Computed values

Task: estimate the PBEsol, with HSE06's band energies result for YInN2 in Pmma, No. 51.
Answer: acoustic phonon contribution to electron resistivity (to the nearest 5%) 0.00 %, electron momentum relaxation time 50 fs, mobility of electrons along the most favourable axis, calculated with full matrix elements 480 cm²/Vs, magnitude of the Seebeck coefficient at an electron concentration of 10¹⁸ cm⁻³ in that model 260 μV K⁻¹, DOS effective mass m*_d of electrons with HSE06 band energies 0.22 mₑ and product of the electron mobility and the 3/2 power of the relative DOS effective mass 41 cm²/Vs

Task: estimate the strained cells' levels (r2SCAN, without spin-orbit coupling) result for ordered In0.5Al0.5Sb in P-4m2, No. 115.
Answer: deformation potential constant for holes 3.0 eV

Task: estimate the r2SCAN result for Pm5Ag3 in P4/mmm, No. 123 (remark: 4f moments left out).
Answer: magnetization M 0.00 μB per atom

Task: estimate the rev-vdW-DF2 result for α-Sm in R-3m.
Answer: E_f 0.00 eV per atom

Task: estimate the r2SCAN result for the (110) surface of Ca2In2O5 in Pnma.
Answer: surface energy σ 1.36 J/m2

Q: What does r2SCAN give for Zn in Fm-3m?
A: The theoretical density is 7.57 g/cc, the ΔE vs. competing phases is 31 meV per atom, the cohesive energy of the solid is 1.43 eV per atom and the DOS(E_F) is 0.29 per eV per atom.
In the lab, Zn (P63/mmc) shows a cohesive energy of 130.4 kJ/mol (heat of sublimation). In the lab, Zn (hexagonal close-packed, P63/mmc) shows a density of 7.14 g/cm³.

Task: estimate the r2SCAN result for Ag2NiO2 in C2/m, No. 12.
Answer: magnetization M 0.15 μB per atom

Task: estimate the r2SCAN result for Sr2Ni3Ge5 in Ibam, No. 72.
Answer: E_p,mid/E_p,max of the three principal plasma energies 0.99, solar absorptance of a flat surface 41 %, visible light transmittance of a film 200 nm thick 0.00 %, −ε_1/ε_2 at 555 nm 0.12, R at 555 nm 46 % and difference in %R between polarizations (λ = 555 nm) 18 points

Task: estimate the r2SCAN result for the (110) face of Y3BC3 in P4/mmm, No. 123.
Answer: workfunction 3.11 eV

Task: estimate the HSE06 result for stannite Cu2CdSiTe4 in I-42m, No. 121.
Answer: theoretical band-gap energy 1.30 eV

Task: estimate the r2SCAN result for the (01-15) surface of Ca2Pd3Al in R-3m.
Answer: workfunction 3.25 eV

Task: estimate the r2SCAN, intrinsic part, bands filled at 300 K result for SrIr2GaSi in P4/nmm.
Answer: σ_SH (r2SCAN, spin ∥ spin current) 86 ħ/e S/cm and spin Hall conductivity (r2SCAN) 514 ħ/e S/cm

Q: What does LDA give for platinum digermanide in Pnnm, No. 58?
A: The magnetization M is 0.00 μB per atom.

Task: estimate the Boltzmann equation in r2SCAN result for chalcopyrite silver indium disulfide.
Answer: off-diagonal share of the lattice thermal conductivity at 300 K from r2SCAN Boltzmann transport 10.72 %, κ_L,max/κ_L,min at 300 K (r2SCAN, BTE) 1.05, smallest eigenvalue of the κ_L tensor at 300 K (r2SCAN-BTE) 0.95 W/mK, r2SCAN Boltzmann-equation mean phonon linewidth relative to frequency at 300 K 3.08 % and average κ_L at 300 K (BTE, r2SCAN) 0.96 W/mK

Task: estimate the r2SCAN result for Sc2BiO in P4/nmm, No. 129.
Answer: bandwidth of hyperbolic dispersion 0.00 eV, chroma 0.0, CIELAB L* 72, CIE a* 0.00, CIELAB b* 0.0 and lowest of the three principal plasma energies 1.62 eV

Task: estimate the r2SCAN's bands fitted to HSE06's (with spin-orbit coupling) result for B20 ruthenium monosilicide.
Answer: bandgap of the input band structure (HSE06 with spin-orbit coupling, negative if the bands overlap) 0.64 eV

Q: What does r2SCAN+rVV10 give for NdFe2Al in Pmma, No. 51 (remark: 4f moments left out; the magnetic order is undecided)?
A: The magnetization M is 1.03 μB per atom.

Task: estimate the r2SCAN result for Ca4CdS5 in R3m, No. 160.
Answer: theoretical density 2.41 g/cc, ΔE vs. competing phases 272 meV per atom and cohesive energy of the solid 4.28 eV per atom

Q: What does r2SCAN+U, with HSE06's ε∞ give for GdTiSbO6 in P312, No. 149?
A: The ε(0) is 19.8.

Task: estimate the anisotropic Eliashberg theory in r2SCAN result for Sc6GeSe5 in C2/m, No. 12.
Answer: anisotropic Migdal–Eliashberg critical temperature T_c (r²SCAN, SOC-corrected where applicable) 0.2 K

Q: What does r2SCAN give for ScZr4N4 in I4/m, No. 87?
A: The ρ(300 K) for 8 nm × 8 nm wire (r2SCAN, SOC-corrected where applicable) is 38.2 micro-ohm cm, the Drude momentum relaxation time of electrons at 300 K in r2SCAN, with any spin-orbit coupling correction included is 8.1 fs, the r2SCAN Ziman electron-phonon resistivity at 77 K, SOC-corrected where applicable is 2.53 micro-ohm cm, the ħω_p (r2SCAN, incl. any SOC correction) is 4.17 eV, the relative temperature coefficient of the electron-phonon resistivity, d(ln ρ)/dT, at 300 K is 0.450 % per K and the resistivity along the most resistive direction divided by that along the least resistive (r²SCAN, any spin-orbit correction included) is 1.58.

Q: What does HSE06 give for tetragonal BaTiO3 in P4mm (remark: without LO-TO splitting)?
A: The maximum zone-center phonon frequency (no LO-TO splitting) is 584 cm^-1.
When it is measured, the highest zone-centre phonon is 515 cm⁻¹ (single crystal, Raman).

Task: estimate the Boltzmann equation in r2SCAN result for zircon-type samarium orthovanadate.
Answer: off-diagonal share of the lattice thermal conductivity at 300 K from r2SCAN Boltzmann transport 3.45 %, lattice thermal conductivity anisotropy κ_max/κ_min at 300 K (r2SCAN) 1.28, lowest directional κ_L at 300 K (r2SCAN) 8.14 W/mK, mean relative phonon linewidth at 300 K (r2SCAN) 1.9 % and average κ_L at 300 K (BTE, r2SCAN) 8.89 W/mK

Task: estimate the r2SCAN+rVV10 result for silicon monoselenide in Cmc21, No. 36.
Answer: vdW-corrected r2SCAN phonon thermal conductivity κ_ph in the direction of best heat conduction at 300 K 17.0 W/mK